Q: What does r2SCAN+SOC give for Tl2MgBr2Cl2 in #139?
A: The CBM effective mass is 0.54 m_e.

Q: What does PET-MAD-S 1.6 (machine-learned potential) give for Zr5Pt3 in P-4m2?
A: The ΔH_f is -0.7 eV per atom.

Task: estimate the PET-OMat-S (machine-learned potential) result for In2Ga3As4Sb in R3m.
Answer: incompressibility 50 GPa

Q: What does DFT-PBEsol give for TiMoHfO9 in #99?
A: The total magnetic moment per atom is 0.3 μB/atom.

Task: estimate the DFT (LDA) result for Pb3SnTi2O9 in #6 (remark: doubtful).
Answer: directionally averaged hole effective mass (harmonic mean) 0.577 m_e

Task: estimate the HSE12 result for a sheet of Sn2SeTe.
Answer: calculated minimum direct band gap 0.966 eV

Task: estimate the DFT-PBEsol result for Sr8AuN4 in R-3m (+3.6% shear strain between [11-20] and [0001]).
Answer: DOS within ~0.4 eV of E_F 0.272 states/eV per atom, E_strained − E_unstrained 0.941 meV per atom and shear stress component 0.302 GPa

Q: What does rev-vdW-DF2 give for CIF3 in #36 (-0.75% biaxial strain in the (010) plane)?
A: The E_strained − E_unstrained is 0.141 meV per atom and the mean biaxial stress (tension positive) is -0.102 GPa.

Q: What does DFT-HSE06 give for chalcopyrite CuAlS2 in #122?
A: The volume is 19 Å³/atom.
In the lab, it shows a volume of 18.57 Å³/atom (diffraction).

Task: estimate the DFT-PBEsol result for AuAgCl6 in #149 (remark: doubtful: the gap is so narrow that the bands may be crossed or inverted).
Answer: calculated band gap E_g 0.1 eV

Task: estimate the DFT-HSE06 result for BeSe2 in Pnnm (at 4 GPa).
Answer: largest Se–ligand distance in the first coordination shell 2.418 Å and relative volume change -4.605 %

Task: estimate the B3LYP result for MgLi2SiS4 in C2.
Answer: median energy of optical excitations 8.757 eV

Q: What does mBEEF give for Mg12Ag2AlGa in Cmmm (-1% biaxial strain in the (001) plane)?
A: The DOS within ~0.4 eV of E_F is 0.364 states/eV per atom.

Task: estimate the PET-OMat-S (machine-learned potential) result for RuIrNi3Al5 in #99 (remark: without LO-TO splitting).
Answer: top zone-centre optical mode 410 cm^-1

Q: What does PBEsol+DMFT give for Co3In2 in #123?
A: The largest lasting magnetic moment of any d shell in the paramagnetic regime is 1.688 μB and the largest instantaneous d-electron local moment is 1.913 μB.

Task: estimate the DFT-HSE06 result for 1T-PdSe2 (+3.6% shear strain between [0001] and [1-100]).
Answer: DOS within ~0.2 eV of E_F 0.294 states/eV per atom, mean Fermi speed 4.964 10⁵ m/s, E_strained − E_unstrained 1.458 meV per atom and shear stress component 0.701 GPa